Calculated properties

wurtzite BP; DFT-PBEsol; average volume per atom 12 Å^3/atom [experiment: BP (F-43m): volume = 11.68 Å³/atom (diffraction)]
HfAl [P-6m2], +1% uniaxial strain along [1-100]; vdW-DF-cx; average volume per atom 19 Å^3/atom
andalusite (Al2SiO5), (001)-plane biaxial strain: -0.75%; DFT-PBE; average volume per atom 11 Å^3/atom [experiment: unstrained Al2SiO5 (Pnnm): volume = 10.69 Å³/atom (diffraction)]
indium gallium aluminum antimonide (InGaAlSb3) [P3m1, #156], uniaxial strain ε = +3.6% along [11-20]; DFT-PBE; average volume per atom 33 Å^3/atom
hcp Ni, spins antiparallel between neighbouring (0001) planes; DFT-PBE; average volume per atom 11 Å^3/atom [experiment: Ni (Fm-3m): volume = 10.94 Å³/atom (diffraction)]
RhCo intermetallic [R-3m, #166], at 3 gigapascals; DFT-PBEsol; average volume per atom 12 Å^3/atom
TiTaCu6 intermetallic [Pmm2, #25]; DFT-PBEsol; average volume per atom 13 Å^3/atom
Ta2S5 [I4/mmm]; WC; average volume per atom 34 Å^3/atom
ordered Zr0.25Hf0.75O2 [C222, #21]; DFT-PBE; average volume per atom 14 Å^3/atom
platinum silver aluminum arsenide (Pt2Ag2AlAs) [P4mm, #99], (100)-plane biaxial strain: +1%; PET-OMat-S (machine-learned potential); average volume per atom 18 Å^3/atom
AuPd2Sn intermetallic [Ama2, #40]; DFT-PBE; average volume per atom 18 Å^3/atom
thortveitite-type Cd2As2O7 [C2/m]; CHGNet 0.3.0 (machine-learned potential); average volume per atom 14 Å^3/atom [experiment: volume = 13.55 Å³/atom (293 K, diffraction)]
lithium nickel sulfide (LiNi2S4) [Fd-3m, #227]; MACE-MPA-0 (machine-learned potential); average volume per atom 16 Å^3/atom
W3Ru intermetallic [Pm-3n, #223]; DFT-PBEsol; average volume per atom 15 Å^3/atom
indium gallium nitride (InGa5N6) [Cm, #8]; DFT-PBE; average volume per atom 13 Å^3/atom
GeSi5 [P3m1, #156], at 1 gigapascals; PET-OMAD-S (machine-learned potential); average volume per atom 20 Å^3/atom
TiPtSi [F-43m], +0.5% uniaxial strain along [001]; RPBE; average volume per atom 17 Å^3/atom
ordered MoS0.5Se1.5 [P3m1, #156]; DFT (LDA); average volume per atom 19 Å^3/atom
W2Re intermetallic [Fmmm, #69], (001)-plane biaxial strain: +1%; EAM (force field); average volume per atom 15 Å^3/atom
LaAsP2 [C2/m], -3% biaxial strain in the (010) plane; DFT-r2SCAN; average volume per atom 21 Å^3/atom
B2 MgEr; DFT-r2SCAN (remark: doubtful); average volume per atom 27 Å^3/atom [experiment: volume = 26.54 Å³/atom (diffraction)]
Ga4NP2As [R3m, #160]; GFN1-xTB (tight binding); average volume per atom 21 Å^3/atom
K3Sb2Cl9 [P321, #150], (0001)-plane biaxial strain: +3%; MACE-MPA-0 (machine-learned potential); average volume per atom 36 Å^3/atom
Ge3SeTe2 [C2/m, #12], at 2 gigapascals; DFT-r2SCAN; average volume per atom 24 Å^3/atom